DFT results

Within PBEsol, CuAu-I AlGaAs2 (biaxial ε∥ = -2%, (001) plane) is found to have a lowest zone-centre optic mode frequency (negative when imaginary) of 77.90 1/cm. Within PBEsol, MgCo2O4 [Fd-3m] (started as Fd-3m) (remark: doubtful: it includes the strain energy of another functional's geometry) is found to have a formation energy from the elements of -1.58 eV per atom. CdZnSSe [P3m1] was studied in PBE+D3, where its Hill-averaged shear modulus GH equals 19.02 GPa, its Hill-averaged Young's modulus equals 52.04 GPa, its single-crystal elastic constant C11 equals 87.56 GPa, its single-crystal elastic constant C12 equals 51.37 GPa and its single-crystal elastic constant C13 equals 49.89 GPa. Within PBE0@PBE, lutetium aluminum oxide (LuAlO3) [#160] (biaxial ε∥ = -2%, (0001) plane) is found to have a theoretical VBM–CBM gap of 6.37 eV. the W-Mo-Co-Ir compound WMoCo5Ir [#38] was studied in PET-OMat-S (machine-learned potential), where its formation energy from the elements equals -0.13 eV per atom. Within PBEsol, LiMnRhO4 [Imma] (-1% uniaxial strain along [100]) is found to have a longest Mn bond length in the first coordination shell of 1.916 Å and a mean ε_trans of 0.267 %. Within PBE, TiPd [R-3m] is found to have a Fermi velocity averaged over the Fermi surface of 3.038 10⁵ m/s and an energy relative to the CsCl-type phase of 100.4 meV atom⁻¹. Within PBE+D3(BJ), TiHfSSe3 [#156] (at the lattice parameters of HfZrSSe3) (remark: doubtful: the gap is so narrow that the bands may be crossed or inverted) is found to have a theoretical VBM–CBM gap of 0.14 eV. Within SevenNet-l3i5 (machine-learned potential), platinum nickel germanide (PtNiGe) [#194] is found to have a single-crystal elastic constant C44 of 24.14 GPa. Within rVV10, FeTaS2Se2 [P-6m2] is found to have a magnetic moment of 0.26 Bohr magnetons per atom. titanium platinum palladium silicide (TiPtPd2Si4) [#6] was studied in PBEsol, where its volume per atom equals 14.6 Å³ per atom. Ag2CuIn [P3m1] (at 2.5 GPa) was studied in PET-OMAD-S (machine-learned potential), where its volume per atom equals 16.5 Å³ per atom. Ta2Ru2IrCo3 [C2/m] (+0.75% biaxial strain in the (001) plane) was studied in PBEsol, where its a-axis lattice constant equals 9.164 Å, its lattice parameter b equals 5.365 Å, its lattice parameter c equals 5.298 Å, its calculated density equals 14.54 g/cm3, its average nearest-neighbor distance ⟨dNN⟩ equals 2.649 Å and its smallest first-neighbour distance of ruthenium equals 2.649 Å. titanium mercury nitride (Ti2HgN2) [#99] was studied in rSCAN, where its DOS within ~0.2 eV of EF equals 0.494 states/eV per atom. Within Stillinger-Weber (force field), cadmium mercury sulfide (Cd4HgS5) [#44] (biaxial ε∥ = +1%, (001) plane) is found to have a lowest zone-centre optic mode frequency (negative when imaginary) of 66.14 1/cm. SnZrPbBaO6 [#25] was studied in r²SCAN, where its hole eff. mass (directional harmonic avg.) equals 0.717 m₀. barium strontium zirconium oxide (BaSrZr2O6) [#225] was studied in PBE, where its volume per atom equals 14.8 Å³ per atom. Zn3SeTe2 [#156] was studied in r²SCAN, where its hole eff. mass (directional harmonic avg.) equals 0.298 m₀. tantalum vanadium phosphide (TaVP2) [#123] was studied in WC (remark: not the ground state), where its magnetic moment equals 0.25 Bohr magnetons per atom. tantalum zirconium silicide (TaZrSi2) [#166] (biaxial ε∥ = +1%, (0001) plane) was studied in r²SCAN, where its volume per atom equals 18.3 Å³ per atom. Experimentally, NaS (R-3m) has a volume of 26.23 Å³/atom (diffraction). β-NaS [#194] was studied in PBEsol, where its volume per atom equals 21.7 Å³ per atom. tin germanide (Sn3Ge7) [#160] (biaxial ε∥ = +1.5%, (0001) plane) was studied in PBE, where its ε⊥ (normal to the (0001) plane) equals -0.697 %. platinum silicide (PtSi) [#62] (at the lattice parameters of NiSi) was studied in PBEsol, where its lowest zone-centre optic mode frequency (negative when imaginary) equals 87.47 1/cm. Within EAM (force field), the Ti-Ta-Cu compound Ti2TaCu3 [#156] is found to have a volume per atom of 15.1 Å³ per atom.